Computed values

CaAg2Se2 [P-3m1]; r²SCAN+SOC; electron effective mass m*: 0.14 m0
Cu2GaAl [C2/m]; r²SCAN+SOC; N(E) within ~0.2 eV of EF: 0.288 states/eV per atom; avg. Fermi velocity vF: 9.125 10⁵ m/s
ZrNi2Si2 [I4/mmm], under biaxial strain of +2.4% in the (001) plane; r2SCAN (remark: without LO-TO splitting); ω_max(Γ): 481 1/cm
RbAuSe [Cmcm]; MACE-MPA-0 (machine-learned potential); cell volume per atom: 35 Å^3/atom; vs expt.: volume = 31.76 Å³/atom (diffraction)
Ba4Cd2Sb3P [Cm]; PET-MAD-S 1.6 (machine-learned potential) (remark: without LO-TO splitting); ω_max(Γ): 226 1/cm
Zr4GeC2P [P-6m2]; LAK; calculated VBM–CBM gap: 0.0 eV
Ca5OSe4 [I-4m2]; HSE06; calculated smallest valence-to-conduction band gap at the same k-point: 3.813 eV
HgMoO4 [C2/c], +0.8% uniaxial deformation along [100]; LAK; calculated VBM–CBM gap: 2.6 eV
Ti2CuAl3 [R-3m], under biaxial strain of +1.5% in the (11-20) plane; PBEsol; cell volume per atom: 15 Å^3/atom
CaPbSO6 [P312]; LDA; orientationally averaged effective hole mass (harmonic average): 4.078 m0; Hill shear modulus: 51.03 GPa; VRH Young's modulus: 133.7 GPa; elastic stiffness c11: 256.4 GPa; elastic stiffness c12: 149.5 GPa
Y3ZnCu2 [P4/mmm]; PBEsol; bulk modulus: 75 GPa
Li2HOCl [P4mm]; r²SCAN+D3(BJ); electron effective mass m*: 0.51 m0
ScHf2Pt3 [P4/mmm]; PBEsol; ΔEf: -1.0 eV/atom
MoRuCu [I4mm]; HSE06; calculated VBM–CBM gap: 0.0 eV
WRu2Zn [Fm-3m], at 7.5 GPa; r2SCAN (remark: without LO-TO splitting); ω_max(Γ): 261 1/cm
AlGa2NAs2 [Imm2]; LAK (remark: doubtful: it includes the strain energy of another functional's geometry); ΔEf: -0.4 eV/atom